DFT results

| compound | symmetry | system | theory | remark | result | observed |
|---|---|---|---|---|---|---|
| γ′-Fe4C | Pm-3m | magnetic ordering: ferromagnetic | r2SCAN | - | total magnetic moment per atom 2.09 μ_B/atom | - |
| Pt3Fe | P4/mmm | - | AM05 | - | V/N 14.2 Å³/atom | Pt3Fe (Pm-3m): volume = 14.42 Å³/atom (diffraction) |
| VTaN2 | Amm2 | +0.8% isotropic strain within the (001) plane | r2SCAN | - | d_max from N to its first coordination shell 2.214 angstrom; strain perpendicular to the (001) plane -0.436 % | - |
| Al6PAs3Sb2 | Pmm2 | - | PBEsol+D3 | - | calculated E_gap 0.80 eV | - |
| SbNbS4 | P-6m2 | - | PBE+D3(BJ) | without LO-TO splitting | highest-frequency Γ mode without LO–TO splitting 377 cm-1 | - |
| PbLi2 | Fd-3m | - | LDA | - | K_0 31 GPa | - |
| Si4C3Ge | P3m1 | at 4.5 GPa | GFN1-xTB (tight binding) | - | N(E) within ~0.2 eV of E_F 0.205 states/eV per atom | - |
| Al2Zr5C3 | R-3m | -0.5% isotropic strain within the (0001) plane | PBEsol | - | V/N 16.1 Å³/atom | - |
| Sc3InN4 | R-3m | - | PBE | doubtful: it includes the strain energy of another functional's geometry | E_f -1.34 eV atom⁻¹ | - |
| Zr3Mo3GaSn | R3 | - | LDA | - | N(E) within ~0.2 eV of E_F 1.111 states/eV per atom | - |
| 2H-NbSe2 | - | - | r2SCAN+D3(BJ) | - | N(E) within ~0.2 eV of E_F 0.877 states/eV per atom | - |
| cubic perovskite PbRbCl3 | - | - | r2SCAN | - | direction-averaged hole mass m_h (harmonic mean) 0.208 m₀ | - |
| rocksalt PbTe | - | - | PBEsol | - | density 8.310 g/cm^3; avg. NN distance r_NN 3.222 angstrom; unit-cell edge length a 6.444 angstrom; average of the 6 shortest interatomic distances from the Te site 3.222 angstrom | density = 8.16 g/cm³ (altaite, 293 K), a = 6.462 Å (298 K) |
| Sn6Ni2Co | P-3m1 | - | PBE | - | N(E) within ~0.2 eV of E_F 0.458 states/eV per atom | - |
| MnDyB4 | Pbam | - | PBE | - | E_f -0.66 eV atom⁻¹ | - |
| AlYO3 | R-3c | - | r2SCAN | - | E_f -3.62 eV atom⁻¹ | AlYO3 (perovskite, Pnma): formation enthalpy = -3.7589 eV/atom (298 K) |